Compound; Symmetry; Case; Theory; Remark; Result; observed
GeSi2C2Sn; No. 44; -; GGA-PBEsol; -; formation energy from the elements 0.33 eV atom⁻¹; -
Eu2IrZn3; No. 194; -; PBE+U; -; formation energy from the elements -0.34 eV atom⁻¹; -
Mg4SeTe3; P3m1; -0.75% biaxial strain in the (0001) plane; vdW-DF-cx; -; "strain-induced change in total energy 0.694 meV atom⁻¹; mean biaxial stress (tension positive) -0.460 GPa"; -
Cu2InAlSe4; I-4; -; r2SCANh; -; calculated VBM–CBM gap 1.37 eV; -
tetragonal tungsten silicide; -; biaxially strained by -1.5% in the (100) plane; GGA-PBE; -; wavenumber of the lowest-lying optical phonon at the Brillouin zone centre (negative if imaginary) 261.0 cm^-1; -
BaSrZr2O6; No. 225; under an applied pressure of 4 GPa; vdW-DF; -; calculated VBM–CBM gap 3.37 eV; -
ZrV2IrSi4; No. 6; -; LDA; -; electronic density of states near the Fermi level (within about 0.2 eV) 0.595 states/eV per atom; -
MoW3Se8; -; sheet, +3% biaxial strain in its plane; LAK; -; ionization potential (IP) 5.42 eV; -
tetragonal strontium bismuth tantalum oxide; -; under an applied pressure of 2 GPa; GGA-PBEsol; -; me* 0.41 m₀; -
Hf6C5; C2/m; +1.6% biaxial strain in the (001) plane; GGA-PBEsol; -; "electronic density of states near the Fermi level (within about 0.4 eV) 0.237 states/eV per atom; strain-induced change in total energy 9.011 meV atom⁻¹; mean biaxial stress (tension positive) 7.013 GPa"; -
spinel cadmium aluminum sulfide; -; -; GGA-PBEsol; doubtful: the result may have an error that comes from the set-up or the analysis; me* 0.34 m₀; -
SnSiO4; No. 3; -; r²SCAN; -; "density 3.364 g/cm^3; mean distance to the closest neighbouring atom 1.700 angstrom; lattice parameter a 5.515 angstrom; unit-cell parameter b 6.081 angstrom; cell length c 9.314 angstrom; conventional-cell β 91.81 °"; -
Li2Fe2B2O7; No. 163; -; r²SCAN; -; calculated E_CBM − E_VBM over the mesh k-points only (may exceed the true Eg, taken as 0 if below 0.1 eV) 2.39 eV; -
ScIn2AlO6; No. 146; +1% uniaxial strain parallel to [0001]; GGA-PBEsol; -; average transverse strain -0.227 %; -
Sn2Sb2Se5; No. 8; -; LDA; -; formation energy from the elements -0.25 eV atom⁻¹; Sn2Sb2Se5 (phase not stated): formation enthalpy -338.6 kJ/mol (298 K, EMF)
InGaPSb; Pmm2; -; GGA-PBE; -; formation energy from the elements -0.16 eV atom⁻¹; -
WCo2Ni2Si7; No. 160; biaxially strained by -1% in the (0001) plane; GGA-PBEsol; -; atomic volume 12.9 Å³ per atom; -
K2TaNbO6; No. 38; -; LAK; -; calculated minimum vertical band gap 2.582 eV; -
Co3Cu2; No. 164; +1.2% uniaxial strain parallel to [0001]; MEAM (force field); -; atomic volume 11.4 Å³ per atom; -
KGaHg2; No. 216; -; PET-MAD-S 1.6 (machine-learned potential); -; "second-order elastic constant C11 28.39 GPa; second-order elastic constant C12 26.58 GPa; second-order elastic constant C44 -15.86 GPa"; -
PtNi3Si4; Pm; -0.8% biaxial strain in the (001) plane; GGA-PBEsol; -; atomic volume 12.5 Å³ per atom; -
BaZrGe2; No. 31; -; MACE-MPA-0 (machine-learned potential); -; atomic volume 24.8 Å³ per atom; -
PbAlS2F; No. 123; under +4.5% shear between [001] and [100]; PBE+D3; "doubtful; without LO-TO splitting"; highest Γ-point phonon frequency 402 cm^-1; -
Ga2AlN3; No. 8; uniaxial [100] strain of +3%, laterally clamped; HSE06@PBE; -; calculated VBM–CBM gap 3.53 eV; Ga2AlN3 (alloy, P63mc): band gap 4.09 eV (film, photoluminescence peak)